Compound; Space group; System; Functional; Remark; Result; measured
L12 VPt3; -; -; PBEsol; -; magnetic moment per atom 0.3 μB/atom; saturation moment per atom 0.025 μB (4.2 K, high-field magnetization to 150 kOe)
indium orthophosphate; Cmcm; in the BiPO4 lattice; PBEsol; -; lowest Γ-point phonon frequency excluding acoustic modes (imaginary reported as negative) -60.22 cm⁻¹; -
TiPS; P4/nmm; -; PBEsol; -; E_form -1.1 eV per atom; -
CdBeSSe; Pmn2_1; ε_biax = +0.8% in the (001) plane; PBEsol; -; atomic volume 21 Å³ per atom; -
Hf2CrMn2Fe; C2/m; -; r2SCAN+rVV10; doubtful; calculated band-gap energy 0.0 eV; -
Ca4La4IrRu; I4/mmm; (001) biaxial strain, ε_∥ = +1%, ε_⊥ = 0; PET-OMat-S (machine-learned potential); without LO-TO splitting; ω_max(Γ) 214 cm⁻¹; -
ordered PdNi2Zn0.5Cd2.5; I4/mmm; -; rev-vdW-DF2; -; average DOS within approximately ±0.4 eV of the Fermi level 0.431 states/eV per atom; -
W2Co; I4/mcm; -; N12; -; E_form 0.0 eV per atom; -
Rb2GeClBr3; Immm; -; HSE06; -; lowest Γ-point phonon frequency excluding acoustic modes (imaginary reported as negative) -134.6 cm⁻¹; -
NbVCu2Ge4; P4mm; -; HSE06; -; calculated band-gap energy 0.0 eV; -
ScTiRh; P4/nmm; -; HSE06; -; E_form -0.8 eV per atom; -
MoNi3; P63/mmc; -; PBEsol; -; "average DOS within approximately ±0.2 eV of the Fermi level 1.036 states/eV per atom; Voigt–Reuss–Hill shear modulus 102.6 GPa; Young's modulus (Voigt–Reuss–Hill average) 271.4 GPa; C11 414.7 GPa; C12 209.5 GPa; C13 148.4 GPa"; -
SrMgPtGe2; I-4m2; -; BEEF-vdW; -; lowest Γ-point phonon frequency excluding acoustic modes (imaginary reported as negative) 66.99 cm⁻¹; -
AgPbSeF; P4/nmm; ε_biax = -1% in the (001) plane; r²SCAN; -; "lowest Γ-point phonon frequency excluding acoustic modes (imaginary reported as negative) 34.82 cm⁻¹; average high-frequency dielectric constant 8.517; mean long-wavelength refractive index 2.918"; -
ZrCu5Sb; P4/mmm; -; r²SCAN; -; "density 7.812 g/cc; average nearest-neighbour interatomic distance 2.695 Å; a 3.862 Å; unit cell dimension c 7.564 Å; mean first-shell distance ⟨R⟩ for the Cu site 2.719 Å"; -
CoPdCu2In; P3m1; in the CoPdAu2In lattice; PET-OMat-S (machine-learned potential); -; lowest Γ-point phonon frequency excluding acoustic modes (imaginary reported as negative) 62.74 cm⁻¹; -
CsRbZn2P2; P-3m1; -; PBEsol; -; bulk modulus K 40 GPa; -
Ca3YLu2Co6; Cmmm; -; PBEsol; -; "average DOS within approximately ±0.4 eV of the Fermi level 1.388 states/eV per atom; Voigt–Reuss–Hill shear modulus 39.31 GPa; Young's modulus (Voigt–Reuss–Hill average) 100.4 GPa; isotropic Poisson ratio (VRH) 0.277; isotropic aggregate V_P 4.205 km s⁻¹; S-wave velocity of the polycrystalline material 2.337 km s⁻¹"; -
BaSrS2O8; R-3; at 10 GPa; PBEsol0+SOC; -; calculated direct band gap 9.378 eV; -
Cd3S2Se; Immm; -; PBEsol; without LO-TO splitting; ω_max(Γ) 237 cm⁻¹; -
CaZn7O8; P3m1; +0.75% biaxial strain in the (10-10) plane; SevenNet-l3i5 (machine-learned potential); -; atomic volume 13 Å³ per atom; -
Cs2TeCl4I2; I4/m; -; SevenNet-0+D3(BJ) (machine-learned potential); doubtful: it relaxed to a cell whose proportions differ from the given one's by over 8%; bulk modulus K 11 GPa; -
ordered RbAuSe1.5S0.5; Amm2; -; WC; -; electron band mass 0.68 m_0; -
zinc carbodiimide; I-42d; external pressure of 4 GPa; PBEsol; -; lowest Γ-point phonon frequency excluding acoustic modes (imaginary reported as negative) 48.44 cm⁻¹; -
Ga5NAs4; R3m; -; r²SCAN; -; lowest Γ-point phonon frequency excluding acoustic modes (imaginary reported as negative) 46.06 cm⁻¹; -
HgSiTe; Pmn2_1; -; HSE06; -; E_form 0.2 eV per atom; -
BeHg2Zn2S5; R3m; -; PBEsol; -; "C13 51.19 GPa; C33 146.6 GPa; C44 24.73 GPa; isotropic Poisson ratio (VRH) 0.337; isotropic aggregate V_P 4.282 km s⁻¹; S-wave velocity of the polycrystalline material 2.124 km s⁻¹"; -
BeAg2TiS4; I-42m; -; SCAN; doubtful: it includes the strain energy of another functional's geometry; E_form -0.9 eV per atom; -
ordered Cd0.25Hg0.25Zn0.5Te; P3m1; -; TASK; -; direction-averaged hole mass m_h (harmonic mean) 0.240 m_0; -
La2InAl; P4/mmm; -; r2SCAN+D3(BJ); -; "average DOS within approximately ±0.2 eV of the Fermi level 0.422 states/eV per atom; mean magnitude of the group velocity on the Fermi surface 4.032 10⁵ m/s"; -
Co2AlSi2; P-3m1; (10-10) biaxial strain, ε_∥ = +1.5%, ε_⊥ = 0; HSE06; without LO-TO splitting; ω_max(Γ) 408 cm⁻¹; -
TiAuAl; F-43m; -; HSE06; -; calculated direct band gap 1.261 eV; -